Computed values

HSEsol run on ZnHg2SeTe2 (Imm2, No. 44), (100) slab, film 8.8 angstroms in thickness finished: IP = 5.57 eV
DFT-PBEsol run on AlAg (P-6m2, No. 187), (11-20) slab, film 7.3 angstroms in thickness finished: DOS within ~0.2 eV of EF = 0.305 states/eV per atom
DFT (LDA) run on chalcopyrite GaCuSe2, (110) slab, film 7.9 angstroms in thickness finished: CBM depth below vacuum = 4.25 eV [lab value: GaCuSe2 (I-42d): electron affinity = 4 eV]
HSE06+D3(BJ)-ATM run on Al2GaScN4 (Pm, No. 6), +3% biaxial strain in the (010) plane ({11-20} of the parent hexagonal lattice) finished: calculated maximum gap around the Fermi energy = 4.037 eV, calculated electronic gap between occupied and empty levels = 4.037 eV
PBE+D3(BJ) run on CuTeBr (Fddd, No. 70), 2D sheet, 2-layer finished: IP = 5.13 eV
DFT-r2SCAN run on TiS3, neutral point defect Vac(S) (4-fold site) in a sheet, cell size N_atoms = 32 finished: total magnetic moment per cell = 1.992 μ_B, maximum local spin moment = 0.286 μ_B
DFT-r2SCAN run on C15b SnCu4Mg, neutral point defect H(i), cell size N_atoms = 24 finished: largest displacement magnitude among host-lattice atoms = 0.141 Å
HSE06+D3(BJ) run on Ga3As2Sb (Imm2, No. 44), (010) slab, film 6.3 angstroms in thickness finished: CBM depth below vacuum = 4.33 eV
DFT-r2SCAN run on NbSi2C3 (P3m1, No. 156), point defect B(C) (next to 1 Nb and 3 Si), on 1 of 12 sublattice sites finished: lattice parameter a = 3.185 Å, lattice parameter c = 8.056 Å, ⟨d⟩ from the doped site to its 4 NNs = 2.033 Å, volumetric strain based on volume per atom = 1.334 %
DFT-PBEsol run on HfZrC2 (R-3m), neutral O interstitial, 28-atom cell finished: DOS within ~0.4 eV of EF = 0.165 states/eV per atom
DFT-PBEsol run on Ti2SrBaO6 (Pm, No. 6), point defect N(O) (site 4 of 4), on 1 of 18 sublattice sites finished: substitution energy E_sub = 5.15 eV
DFT-PBEsol run on Al2PtTa (Pmc21, No. 26), (010) slab, film 11.3 angstroms in thickness finished: DOS within ~0.2 eV of EF = 0.781 states/eV per atom
DFT (LDA) run on GeS2 (P3221, No. 154), (10-11) slab, film 8.0 angstroms in thickness finished: IP = 6.41 eV
EAM (force field) run on Mo2W2Ta (C2/m, No. 12) finished: Hill shear modulus = 122.8 GPa, VRH-averaged elastic modulus E = 319.3 GPa, Poisson's ratio (Voigt–Reuss–Hill average) = 0.300, isotropic aggregate VP = 5.315 km/s, transverse acoustic velocity vT in polycrystalline form = 2.842 km/s, Debye temperature from elastic wave velocities = 373.7 K
DFT (LDA) run on KRbSn2O3 (R-3m) (remark: doubtful: the cell and its end members may not have kept one structure) finished: mixing energy relative to Rb2Sn2O3 and K2Sn2O3 in the R-3m structure = 2.665 meV/atom
DFT-PBE run on ordered Sc0.8Al0.2N (R-3m, No. 166), neutral point defect Al(Sc) (site 1 of 2), cell size N_atoms = 40 finished: calculated maximum gap around the Fermi energy = 0.297 eV, calculated electronic gap between occupied and empty levels = 0.297 eV
WC run on ordered Ta0.5Nb0.5P (Pc, No. 7), (010) slab, film 14.1 angstroms in thickness (remark: doubtful: it includes the strain energy of another functional's geometry) finished: specific surface energy = 2.65 J/m²
DFT (LDA) run on MoWS2Se2 (Cm, No. 8), 2D sheet, 2-layer finished: calculated minimum vertical band gap = 1.475 eV [lab value: MoWS2Se2 (alloy, P63/mmc): optical gap = 1.74 eV (nanostructure, UV-Vis absorbance)]
PBE+D3(BJ) run on ordered MoS0.5Se1.5 (P3m1, No. 156), point defect In(Mo) (next to 6 Se), doped with 25% indium and biaxially strained by -0.75% in the (0001) plane finished: lattice parameter a = 3.221 Å, lattice parameter c = 13.01 Å, ⟨d⟩ from the doped site to its 6 NNs = 2.770 Å, volumetric strain based on volume per atom = 3.267 %
revPBE run on WNbS4, 2D sheet finished: vacuum work function = 5.83 eV
DFT-PBEsol run on TiPtSe3Te, sheet finished: lattice parameter a = 3.613 Å, cell length b = 6.028 Å, distance between the outermost atomic planes = 3.391 Å
DFT-PBEsol run on Cu2Sb-type Mn2As finished: DOS within ~0.2 eV of EF = 0.543 states/eV per atom, spin polarization ratio near the Fermi energy = -46.89 %, maximum local spin moment = 3.025 μ_B [lab value: ordered moment = 3.5 μB (tetragonal, for Mn, 290 K, Mn II site)]
DFT-PBE run on WMoGe2Si2 (Cmmm), (010) surface, 12.1 Å film finished: specific surface energy = 1.67 J/m²
r2SCAN+rVV10 run on SiO2 (P6322, No. 182), point defect Al(Si), on 1 of 12 sublattice sites finished: calculated maximum gap around the Fermi energy = 5.763 eV, calculated electronic gap between occupied and empty levels = 0.000 eV [lab value: undoped SiO2 (amorphous, fused silica): band gap = 9.0 eV (298 K)]
MACE-MPA-0 (machine-learned potential) run on LiZrSiAs (P4/nmm, No. 129), (100) slab, film 5.4 angstroms in thickness finished: specific surface energy = 1.51 J/m²
PBE0 run on PX-phase TiPbO3, point defect In(Pb), on 1 of 8 sublattice sites (remark: doubtful) finished: calculated maximum gap around the Fermi energy = 2.179 eV
MS2 run on orthorhombic ZnGeN2 (Pna21) (remark: doubtful: it includes the strain energy of another functional's geometry) finished: E_form = -0.20 eV atom⁻¹
DFT-PBE run on InCuBaH6 (F-43m, No. 216), (110) slab, film 10.8 angstroms in thickness (remark: doubtful: it includes the strain energy of another functional's geometry) finished: specific surface energy = 0.54 J/m²
DFT-PBE run on ordered Ni2Ge0.5Si0.5, thin film exposing the (010) face, ≈10-Å-thick layer with the outermost Ge substituted by Pt, indices in the ordered crystal's lattice basis finished: vacuum work function = 4.42 eV
RPBE run on Mo3NbN4 (P-6m2, No. 187), point defect Zr(Nb), on 1 of 4 sublattice sites (remark: doubtful: it includes the strain energy of another functional's geometry) finished: substitution energy E_sub = -0.25 eV
DFT-PBE run on A15 Ta3Sb finished: lattice parameter a = 5.300 Å [lab value: a = 5.26 Å (A15)]
HSE06@PBE run on ordered Ga0.8Al0.2P (I-4, No. 82) finished: calculated band gap Eg = 2.36 eV